Computed values

Within DFT-r2SCAN, the ordered Sc2S2.5Se0.5(010) surface (C2/m) (7.4 Å slab) is found to have a surface energy of 0.71 J/m2.

Within PET-MAD-S 1.6+D3(BJ) (machine-learned potential), CdZn6Te7 (R3m) is found to have a shear modulus (Hill average) of 22.00 GPa, a Young's modulus (Hill average) of 57.24 GPa, an elastic constant C11 of 81.96 GPa, an elastic constant C12 of 32.46 GPa, an elastic constant C13 of 28.01 GPa and an elastic constant C33 of 90.78 GPa.

the In2SbSe(110) surface (P4/mmm) (5.9 Å slab) was studied in r²SCAN+D4+SOC (remark: doubtful), where its work function equals 4.76 eV.

The P_N defect (site 2 of 5) in Sr3Ga3N5 (P-1) (1/20 substitution) was studied in DFT-HSE06, where its computed widest gap near the Fermi level equals 2.471 eV and its computed gap between filled and empty levels equals 2.471 eV.

Within SevenNet-l3i5 (machine-learned potential), the (001) surface of Rh5CuAl6 (Immm) (6.4 Å film) is found to have a surface energy of 1.53 J/m2.

TiSnPtS4Se2 (Cm) was studied in HSE06+D3, where its computed band gap equals 1.44 eV.

Within DFT-r2SCAN, Ca5InGa2 (Fmmm) is found to have a lattice constant a of 11.40 Å, a lattice constant b of 11.40 Å and a lattice constant c of 14.97 Å.

Within DFT-HSE06, the Cu2ZnI4(101) surface (I-42m) (5.3 Å slab) is found to have a mean distance to the nearest neighbour of 2.544 Å, a distance between the film's outermost nuclei of 4.155 Å and a shortest distance between two atoms of 2.534 Å.

Within DFT-PBEsol, the (110) surface of VMoFe2 (P4/mmm) (5.8 Å film) (remark: doubtful) is found to have a computed band gap of 0.00 eV.

Within BEEF-vdW, the (100) surface of BaIr2Sn2 (I4/mmm) (4.4 Å film) is found to have a computed band gap of 0.00 eV.

VTa2C2 (Immm) was studied in DFT-r2SCAN, where its volume equals 12.0 Å³/atom.

Experimentally, Na3Ca2TaO6 (Fddd) has a volume of 12.81 Å³/atom (298 K, diffraction). Na3Ca2TaO6 (Fddd) was studied in PET-MAD-S 1.6 (machine-learned potential), where its volume equals 12.7 Å³/atom.